Simulation summary

| Compound | Symmetry | System | Method | Remark | Result | experiment |
|---|---|---|---|---|---|---|
| Ga7PAs6 | R3m, no. 160 | - | GGA-PBE | - | E_form -0.36 eV atom⁻¹ | - |
| Bi2Te3 | R-3m, no. 166 | - | MS2 | doubtful: the gap is so narrow that the bands may be inverted | hole effective mass (harmonic mean over directions) 0.055 m_0 | hole mass = 0.21 m_e (300 K) |
| sinoite (Si2N2O) | - | -4.5% biaxial strain parallel to (010) | PET-OMat-S (machine-learned potential) | - | mean atomic volume 11.3 Å^3/atom | unstrained Si2N2O (Cmc21): volume = 11.76 Å³/atom (diffraction) |
| Sc4CN3 | Pm-3m, no. 221 | - | GGA-PBEsol | - | E_form -1.61 eV atom⁻¹ | - |
| double perovskite Ba2CoMoO6 | - | - | DFT-LDA | doubtful: it includes the strain energy of another functional's geometry | E_form -2.68 eV atom⁻¹ | - |
| HfZrO4 | P-4m2, no. 115 | - | PET-OMat-S (machine-learned potential) | - | lowest zone-center optical phonon frequency (negative if imaginary) 73.44 cm-1 | - |
| SnSSe | - | sheet, -2% biaxial strain in its plane | HSE06@PBE | doubtful | ionization energy 6.51 eV | - |
| TiCoGe | P-62m, no. 189 | +1.5% biaxial strain parallel to (0001) | RPBE | - | highest spin moment of any atom 0.384 μ_B | - |
| HfSn3S8 | R-3m | - | B3LYP | - | theoretical VBM–CBM gap 1.90 eV | - |
| rutile TiO2 | P42/mnm | +1% biaxial strain in the (001) plane | GW (G₀W₀@PBEsol) | - | theoretical VBM–CBM gap 3.22 eV | unstrained TiO2 (rutile, P42/mnm): band gap = 3.01 eV |
| Cd2SeTe | R3m, no. 160 | +3% biaxial (0001) strain at constant perpendicular cell length | GGA-PBEsol | - | E_strain 15.96 meV atom⁻¹; average of the two in-plane principal stresses (tension taken as positive) 2.755 GPa | - |
| rock-salt TaC | - | uniaxially strained by +3% along [001], zero transverse strain | DFT-LDA | - | density of electronic states g(E) within roughly 0.2 eV on either side of the Fermi level 0.328 states/eV per atom; Fermi velocity averaged over the Fermi surface 9.227 10⁵ m/s | - |